DFT results

Al2Ag in I4/mcm, #140 was studied in r2SCAN meta-GGA, where its theoretical band gap equals 0.00 eV.
Within r2SCAN meta-GGA, Sr5CaAl2O8F2 in Fmm2 is found to have a theoretical band gap of 5.14 eV.
CdMg5O6 in C2/m, #12 was studied in HSE06 hybrid DFT, where its theoretical band gap equals 4.59 eV.
Ca4Sb2O9 in P-3c1, #165 was studied in DD-RSH-CAM with spin-orbit coupling, where its theoretical band gap equals 6.67 eV.
Within DD-r2SCANH with spin-orbit coupling, stannite-type CdCu2SiTe4 is found to have a theoretical band gap of 1.04 eV.
Lu8Y7VO24 in P-3m1 was studied in r2SCAN0, where its theoretical band gap equals 4.69 eV.
Within r2SCAN meta-GGA, Zr2BN in P4/mmm, #123 is found to have a theoretical band gap of 0.00 eV.
ordered BeSn0.5Ge0.5As2 in I-4, #82 was studied in G0W0 with spin-orbit coupling, where its theoretical band gap equals 1.40 eV.
Within r2SCANh, Ta7Zn16SbN24 in Pm, #6 is found to have a theoretical band gap of 3.12 eV.
HgBeS2 in I-42d was studied in HSE06+D3, where its theoretical band gap equals 2.65 eV.
PrH2I in R-3m, #166 was studied in HSE06 hybrid DFT (remark: 4f levels left out), where its theoretical band gap equals 2.41 eV.
Within HSE06 hybrid DFT, WTe3O12 in P-1, #2 is found to have a theoretical band gap of 3.51 eV.
PtMn3O8 in R-3m, #166 was studied in r2SCAN+U+rVV10, where its theoretical band gap equals 1.42 eV.
Pt2ErSi2 in I4/mmm, #139 was studied in r2SCAN meta-GGA (remark: 4f levels left out), where its theoretical band gap equals 0.00 eV.
Rb2GeSe3 in C2/m, #12 was studied in HSE06 hybrid DFT, where its theoretical band gap equals 2.48 eV.
Within r2SCAN meta-GGA, Al4Zn5 in I4/mmm, #139 is found to have a theoretical band gap of 0.00 eV.
Within r2SCAN meta-GGA, ordered CuGa0.5Al0.5Se2 in P222_1, #17 is found to have a theoretical band gap of 0.95 eV. Experiment gives CuGa0.5Al0.5Se2 (alloy) a band gap of 2.21 eV (single crystal, 10 K, from A exciton series, wavelength-modulated reflectivity).
Within HSE06 hybrid DFT, Li2SiS3 in Cmc21 is found to have a theoretical band gap of 4.13 eV.
FeCa16Si7O32 in P1, #1 was studied in HSE06 hybrid DFT, where its theoretical band gap equals 2.48 eV.
PuIrGe2 in Immm was studied in r2SCAN meta-GGA, where its theoretical band gap equals 0.00 eV.
Sn4TeSe3 in Pmn21 was studied in HSE06 hybrid DFT, where its theoretical band gap equals 0.47 eV.
Sn3Zn4K3Rb3Se13 in R3m, #160 was studied in r2SCAN+rVV10, where its theoretical band gap equals 1.79 eV. Experiment gives Sn3Zn4K3Rb3Se13 (trigonal) a band gap of 2.6 eV (single crystal).
monoclinic double perovskite MoCaSr2O6 was studied in DD-r2SCANH with spin-orbit coupling, where its theoretical band gap equals 4.64 eV. As measured, MoCaSr2O6 (P21/c) has an optical gap of 2.7 eV (at room temperature, from the onset of optical absorption).
AuI in P42/ncm was studied in HSE06 hybrid DFT, where its theoretical band gap equals 2.20 eV.
GaInMgTe4 in I-4, #82 was studied in r2SCAN+rVV10, where its theoretical band gap equals 1.71 eV.
Cd8HgMg3Te12 in P1, #1 was studied in HSEsol, where its theoretical band gap equals 1.68 eV.
cubic Ca3N2 was studied in HSE06 hybrid DFT, where its theoretical band gap equals 2.05 eV. As measured, it has a band gap of 1.55 eV (α, anti-bixbyite).
MnMg4Te4Se in I-4, #82 was studied in HSE06 hybrid DFT, where its theoretical band gap equals 3.20 eV.
Within HSE06 hybrid DFT, CsGeIO6 in P312, #149 is found to have a theoretical band gap of 4.68 eV.
Ga2Fe3Ge4 in Cmcm, #63 was studied in r2SCAN meta-GGA, where its theoretical band gap equals 0.00 eV.
Sn3Ba2O8 in C2/m, #12 was studied in DD-r2SCANH with spin-orbit coupling, where its theoretical band gap equals 5.28 eV.
InNd2Te in Cmcm, #63 was studied in r2SCAN+rVV10 (remark: 4f levels left out), where its theoretical band gap equals 0.00 eV.